Computed values

compound  space group  case  theory  result  experiment
Zn2V2O7  P21/c  -  r²SCAN  mean atomic volume 12.7 A^3/atom  Zn2V2O7 (C2/m): volume 12.71 Å³/atom (diffraction)
Y3B2  Pmma  -  r²SCAN  heat of formation -0.32 eV per atom  -
ZnAlN  P1  -  r²SCAN  ρ_calc 4.85 g/cc; energy relative to competing phases 50 meV atom⁻¹  -
GeSi2Te5  P-1  -  r²SCAN+rVV10  calculated E_gap 1.06 eV  -
Zr5B3  R-3m  -  r²SCAN  heat of formation -0.58 eV per atom  -
PrZn3  Pnma  (100) surface  r²SCAN  specific surface energy 1.10 J/m²  -
BeGeW2Te6  Cmmm  -  r²SCAN+rVV10  heat of formation 0.08 eV per atom  -
GeO2  I41/amd  (213) surface  r²SCAN  specific surface energy 1.14 J/m²  -
LiBe3O(BO3)(CO3)  P1  -  r²SCAN  mean atomic volume 8.8 A^3/atom  -
ScW2Re2C4  P63mc  -  r²SCAN  critical strain at the ideal tensile strength 13 %; ideal strength under tension parallel to c 56.4 GPa  -
V4SiAs4  Pmmn  -  r²SCAN+rVV10  calculated E_gap 0.00 eV  -
FeOCl  Pca21  -  r²SCAN+U+rVV10  heat of formation -1.31 eV per atom  FeOCl (Pmmn): formation enthalpy -97.65 kcal/mol (298 K)
V3Fe8Ni12B6  Fm-3m  -  r²SCAN  magnetization M 0.59 μ_B/atom  -
NiSb2O6  P42/mnm  start: HSE06  spin-polarised G0W0@HSE06  HSE06+G0W0 offset of the lowest empty d level above the conduction band minimum 3.27 eV  -
Y2BiO5  P-1  -  r²SCAN+rVV10  heat of formation -2.91 eV per atom  -
MgBe5N4  R3m  -  r²SCAN  heat of formation -1.15 eV per atom  -